DFT results

AgMn2InTe4 [I-42m], -1.5% biaxial strain in the (001) plane / mBJ / largest spin moment on one atom: 4.160 μB
B1 TiC, -0.75% uniaxial strain along [001] / GFN1-xTB (tight binding) / volume: 10 Å³/atom; vs expt.: unstrained TiC (Fm-3m): volume = 10.13 Å³/atom (diffraction)